MgRbSbI6 in P312, trigonal, at a pressure of 6 GPa
functional: BEEF-vdW
remark: without LO-TO splitting
highest phonon wavenumber at q = 0 (without LO–TO splitting): 265 cm⁻¹

SnCuNb in P6_3/mmc, hexagonal
functional: GGA-PBEsol
remark: without LO-TO splitting
highest phonon wavenumber at q = 0 (without LO–TO splitting): 216 cm⁻¹

C49 HfSi2 in Cmcm
functional: GGA-PBEsol
remark: without LO-TO splitting
highest phonon wavenumber at q = 0 (without LO–TO splitting): 446 cm⁻¹

NiIrCoAl in Pmmm, orthorhombic
functional: HISS
remark: doubtful: it relaxed to a cell whose proportions differ from the given one's by over 8%; without LO-TO splitting
highest phonon wavenumber at q = 0 (without LO–TO splitting): 310 cm⁻¹

Pb2Si3 in R-3m, rhombohedral
functional: r²SCAN
remark: without LO-TO splitting
highest phonon wavenumber at q = 0 (without LO–TO splitting): 464 cm⁻¹

Sn2GaMgBa in I-4m2, tetragonal
functional: GGA-PBEsol
remark: without LO-TO splitting
highest phonon wavenumber at q = 0 (without LO–TO splitting): 220 cm⁻¹

tetragonal CuSrO2, applied [110]–[001] shear of +6.75%
functional: PET-OMAD-S (machine-learned potential)
remark: without LO-TO splitting
highest phonon wavenumber at q = 0 (without LO–TO splitting): 509 cm⁻¹
experimental value: unstrained CuSrO2 (Cmcm): highest zone-centre phonon = 580 cm⁻¹ (single crystal, polarized far-infrared reflectivity fit)

ZnSnPb2S4 in Pm, monoclinic
functional: GGA-PBEsol
remark: without LO-TO splitting
highest phonon wavenumber at q = 0 (without LO–TO splitting): 307 cm⁻¹

CuV3 in Cmmm, orthorhombic
functional: SevenNet-l3i5 (machine-learned potential)
remark: without LO-TO splitting
highest phonon wavenumber at q = 0 (without LO–TO splitting): 229 cm⁻¹

AlCu in P6/mmm, hexagonal
functional: HSE
remark: without LO-TO splitting
highest phonon wavenumber at q = 0 (without LO–TO splitting): 344 cm⁻¹

ScTeSe in Cm, monoclinic
functional: PET-MAD-S 1.6 (machine-learned potential)
remark: without LO-TO splitting
highest phonon wavenumber at q = 0 (without LO–TO splitting): 235 cm⁻¹

RuCaSr2S6 in I4/m, tetragonal
functional: HSE
remark: without LO-TO splitting
highest phonon wavenumber at q = 0 (without LO–TO splitting): 455 cm⁻¹

indium(III) phosphate (InPO4) in F-43m, cubic
functional: SevenNet-0 (machine-learned potential)
remark: without LO-TO splitting
highest phonon wavenumber at q = 0 (without LO–TO splitting): 1076 cm⁻¹

CuAgSr2S4 in C2/m, monoclinic
functional: HSE
remark: without LO-TO splitting
highest phonon wavenumber at q = 0 (without LO–TO splitting): 318 cm⁻¹

ScBaSiF in P4/nmm, tetragonal, under biaxial strain of -1.5% in the (100) plane
functional: HSE
remark: without LO-TO splitting
highest phonon wavenumber at q = 0 (without LO–TO splitting): 325 cm⁻¹

L12 Mn3Ge in Pm-3m, -1% biaxial strain in the (001) plane
functional: r²SCAN
remark: without LO-TO splitting
highest phonon wavenumber at q = 0 (without LO–TO splitting): 271 cm⁻¹

Pb3SnSe2Te2 in Fmm2, orthorhombic
functional: MACE-MPA-0 (machine-learned potential)
remark: without LO-TO splitting
highest phonon wavenumber at q = 0 (without LO–TO splitting): 116 cm⁻¹

PbHgS2 in P-4m2, tetragonal, at a pressure of 1.5 GPa
functional: GGA-PBEsol
remark: without LO-TO splitting
highest phonon wavenumber at q = 0 (without LO–TO splitting): 262 cm⁻¹

NiCoHfSi3 in R3m, rhombohedral, under biaxial strain of +0.5% in the (0001) plane
functional: r²SCAN
remark: without LO-TO splitting
highest phonon wavenumber at q = 0 (without LO–TO splitting): 343 cm⁻¹

Na2RbTeH in P4/mmm, tetragonal
functional: MACE-MPA-0 (machine-learned potential)
remark: without LO-TO splitting
highest phonon wavenumber at q = 0 (without LO–TO splitting): 987 cm⁻¹

ordered SrAuAs0.75P0.25 in Imm2, orthorhombic, under biaxial strain of -0.5% in the (001) plane
functional: HSE
remark: without LO-TO splitting
highest phonon wavenumber at q = 0 (without LO–TO splitting): 306 cm⁻¹

Y3HfO in Pm-3m
functional: SevenNet-l3i5 (machine-learned potential)
remark: without LO-TO splitting
highest phonon wavenumber at q = 0 (without LO–TO splitting): 261 cm⁻¹

CsIF2 in P6_3/mmc, hexagonal
functional: DFT-LDA
remark: without LO-TO splitting
highest phonon wavenumber at q = 0 (without LO–TO splitting): 479 cm⁻¹

NiAgBi4 in P4/mmm
functional: r²SCAN
remark: without LO-TO splitting
highest phonon wavenumber at q = 0 (without LO–TO splitting): 110 cm⁻¹

InZn2AgO4 in I-42m, tetragonal
functional: PET-MAD-S 1.6 (machine-learned potential)
remark: without LO-TO splitting
highest phonon wavenumber at q = 0 (without LO–TO splitting): 578 cm⁻¹

PdAgC2 in P63/mmc
functional: GGA-PBEsol
remark: without LO-TO splitting
highest phonon wavenumber at q = 0 (without LO–TO splitting): 674 cm⁻¹

Cu2Ni in I4/mmm, tetragonal
functional: HSE
remark: without LO-TO splitting
highest phonon wavenumber at q = 0 (without LO–TO splitting): 244 cm⁻¹

InPtMg2Sr in I4mm, tetragonal
functional: PET-OMat-S (machine-learned potential)
remark: without LO-TO splitting
highest phonon wavenumber at q = 0 (without LO–TO splitting): 251 cm⁻¹

AgCs3Te in P6_3/m, hexagonal
functional: HSE12s
remark: without LO-TO splitting
highest phonon wavenumber at q = 0 (without LO–TO splitting): 128 cm⁻¹

sodium azide (NaN3) in I4/mcm, tetragonal
functional: r2SCAN+D3(BJ)
remark: without LO-TO splitting
highest phonon wavenumber at q = 0 (without LO–TO splitting): 2133 cm⁻¹

Sn3GeS2Se6 in P3m1, +2.4% uniaxial strain along [1-100], other dimensions held
functional: SevenNet-0+D3(BJ) (machine-learned potential)
remark: without LO-TO splitting
highest phonon wavenumber at q = 0 (without LO–TO splitting): 269 cm⁻¹

Zn5MgS2Se4 in Cm, monoclinic, under uniaxial strain of -1.5% in the [001] direction, other dimensions fixed
functional: r²SCAN
remark: without LO-TO splitting
highest phonon wavenumber at q = 0 (without LO–TO splitting): 359 cm⁻¹